| compound | symmetry | case | theory | remark | formation energy [eV per atom] | measured |
|---|---|---|---|---|---|---|
| W₇Ta | P-4m2 | - | LDA | doubtful: it includes the strain energy of another functional's geometry | 0.07 | - |
| CsCl-type YIr | - | - | LDA | - | -0.78 | formation enthalpy = -132 kJ/mol (powder, direct synthesis calorimetry at 1473 K) |
| W2Ge3 | I4/mmm | - | r²SCAN | - | 0.31 | - |
| TiCuAl | I4mm | - | MACE-MPA-0 (machine-learned potential) | - | -0.29 | - |
| SrRu₂P₂ | I4/mmm | - | LDA | - | -0.97 | - |
| HfTi₂CN₂ | P3m1 | - | r²SCAN | - | -1.64 | - |
| Sc₃PbS₄ | Pm-3m | - | LDA | - | -1.55 | - |
| Hf₂MoNbN₄ | I-4m2 | - | r2SCAN+rVV10+SOC | doubtful: it includes the strain energy of another functional's geometry | -1.36 | - |
| Hf2ZrTiN4 | I-4m2 | - | SevenNet-l3i5 (machine-learned potential) | - | -1.75 | - |
| AgZnN | F-43m | - | WC | - | 0.76 | - |
| RbNa3Br4 | Pm-3m | - | LDA | - | -1.78 | - |
| Hf₂CN | R-3m | - | GGA-PBEsol | - | -1.50 | - |
| CaPb₃Se₄ | Pm-3m | - | r²SCAN | doubtful: it includes the strain energy of another functional's geometry | -1.09 | - |
| MoGeC2 | R3m | - | optB88-vdW | doubtful: it includes the strain energy of another functional's geometry | 0.54 | - |
| C15 HfZn2 | Fd-3m | - | PET-MAD-S 1.6 (machine-learned potential) | - | -0.27 | - |
| AuAlGa | F-43m | periodic 1/1 multilayer | r²SCAN | - | -0.35 | - |
| Rb4ClF3 | Pm-3m | - | GGA-PBE | - | -2.41 | - |
| cubic Laves phase Au₂Bi | - | - | rSCAN | doubtful: it includes the strain energy of another functional's geometry | 0.02 | - |
| WRuRhAl | P4mm | - | GGA-PBEsol | - | -0.47 | - |
| Zr₂TiB₆ | R-3m | - | GGA-PBE | - | -1.00 | - |
| BAl₂As₃ | P3m1 | - | GGA-PBEsol | - | -0.09 | - |
| InAuAgSn | P3m1 | - | GGA-PBEsol | - | -0.14 | - |
| AuPd2Sn | P-6m2 | - | MACE-MPA-0 (machine-learned potential) | - | -0.20 | - |
| Ta₂RuAl | I4/mmm | - | PET-OMAD-S (machine-learned potential) | doubtful: it relaxed to a cell whose proportions differ from the given one's by over 8% | -0.19 | - |